Calculated properties

At the PBEsol level, monoclinic Th₂As₂SeS (space group P2₁/m, #11) (external pressure of 3 GPa) shows a volume per atom of 22 Å3/atom.
At the PBE+D3(BJ) level, trigonal Sb₂GaP₂As (space group P3m1, #156) (remark: doubtful: it relaxed to a cell whose proportions differ from the given one's by over 8%) shows a volume per atom of 27 Å3/atom.
At the PBE+D4 level, rhombohedral zinc silicon nitride (ZnSiN₂) (space group R3m, #160) shows a volume per atom of 11 Å3/atom.
According to r²SCAN, cubic AgSe (space group F-43m, #216) has a volume per atom of 26 Å3/atom.
At the GFN1-xTB (tight binding) level, trigonal MoSi₄C₅ (space group P3m1, #156) (uniaxial [11-20] strain of +1.6%) shows a volume per atom of 12 Å3/atom.
In the lab, unstrained WO3 (P6/mmm) shows a volume of 14.99 Å³/atom (diffraction). According to PBEsol, hexagonal tungsten trioxide (space group P6/mmm, #191) (uniaxial [1-100] strain of +3%) has a volume per atom of 15 Å3/atom.
At the PBEsol level, orthorhombic CrTaHfN₃ (space group Imm2, #44) shows a volume per atom of 10 Å3/atom.
According to rev-vdW-DF2, Sn3PtSe8 (space group C2/m) (-0.5% biaxial strain in the (001) plane) has a volume per atom of 25 Å3/atom.
At the SevenNet-0 (machine-learned potential) level, NaLaZr2O6 (space group I-42m) (-3% biaxial strain in the (001) plane) shows a volume per atom of 13 Å3/atom.
According to rev-vdW-DF2, trigonal GeGa₄Te₇ (space group P-3m1, #164) has a volume per atom of 27 Å3/atom.
Experimentally, MgI2 (P-3m1) has a volume of 34.18 Å³/atom (150 K, diffraction). According to r²SCAN+D3(BJ), CdI2-type magnesium iodide (space group P-3m1, #164) has a volume per atom of 34 Å3/atom.
According to r²SCAN, pirquitasite (silver zinc tin sulfide) (space group I-4, #82) has a volume per atom of 23 Å3/atom.
At the PET-OMat-S (machine-learned potential) level, orthorhombic B₅P₃As₂ (space group Imm2, #44) shows a volume per atom of 13 Å3/atom.
At the PET-OMAD-S+D3(BJ) (machine-learned potential) level, CuPt-ordered In₂PAs shows a volume per atom of 26 Å3/atom.
According to PET-MAD-S 1.6 (machine-learned potential), orthorhombic ReW (space group Cmmm, #65) (external pressure of 16 GPa) has a volume per atom of 14 Å3/atom.
According to PBE+D3(BJ), monoclinic NbScCl₈ (space group P2, #3) has a volume per atom of 26 Å3/atom.
According to MACE-MPA-0+D3(BJ) (machine-learned potential), hexagonal Al₂GaBN₄ (space group P-6m2, #187) (external pressure of 2 GPa) (remark: doubtful: it relaxed to a cell whose proportions differ from the given one's by over 8%) has a volume per atom of 10 Å3/atom.
At the PBEsol level, tetragonal HfGeN₂ (space group P4/mmm, #123) shows a volume per atom of 12 Å3/atom.
Experimentally, unstrained LaAlO3 (Pm-3m) has a volume of 11.08 Å³/atom (diffraction). At the PBE+D3(BJ) level, cubic LaAlO3 (space group Pm-3m) (+1.5% uniaxial strain along [110]) shows a volume per atom of 11 Å3/atom.
As measured, CrTe (P63/mmc) has a volume of 21.31 Å³/atom (diffraction). According to PET-OMat-S (machine-learned potential), NiAs-type chromium monotelluride has a volume per atom of 23 Å3/atom.
According to r²SCAN, monoclinic Nb₂Ti₄C₃N₃ (space group Pm, #6) ((001) plane strained biaxially by +0.8%) has a volume per atom of 10 Å3/atom.
As measured, unstrained SiO2 (P3221) has a volume of 12.56 Å³/atom (298 K, diffraction). At the BKS (force field) level, beta-cristobalite silica (space group I-42d, #122) ((001) plane strained biaxially by -0.5%) shows a volume per atom of 17 Å3/atom.
According to LDA, hexagonal SnCdHf₄C₂ (space group P-6m2, #187) (remark: doubtful) has a volume per atom of 17 Å3/atom.
According to PBE, tetragonal Ge₂ZrTiO₈ (space group P-42m, #111) has a volume per atom of 11 Å3/atom.
At the TPSS level, orthorhombic titanium orthosilicate (TiSiO₄) (space group Imm2, #44) shows a volume per atom of 22 Å3/atom.
According to LDA, Nb3Zr2N5 (space group R-3m) has a volume per atom of 11 Å3/atom.
At the PBE+D3(BJ) level, In2SeS (space group P63mc) shows a volume per atom of 28 Å3/atom.
When PdS2 (Pbca) is measured, the volume is 18.99 Å³/atom (diffraction). According to LDA, PdS2 (space group P63/mmc) has a volume per atom of 19 Å3/atom.
Experimentally, unstrained LiCl (Fm-3m) has a volume of 17.00 Å³/atom (diffraction). According to PBEsol, rocksalt lithium chloride (space group Fm-3m, #225) ((001) plane strained biaxially by -1%) has a volume per atom of 16 Å3/atom.
According to r²SCAN, cubic Hf₄CN₃ (space group Pm-3m, #221) has a volume per atom of 12 Å3/atom.
In experiments on Al (Fm-3m), the volume is 16.41 Å³/atom (diffraction). According to EAM (force field), dhcp aluminum has a volume per atom of 17 Å3/atom.
In the lab, ScN (Fm-3m) shows a volume of 11.46 Å³/atom (diffraction). According to PBEsol, rock-salt ScN (space group Fm-3m) has a volume per atom of 11 Å3/atom.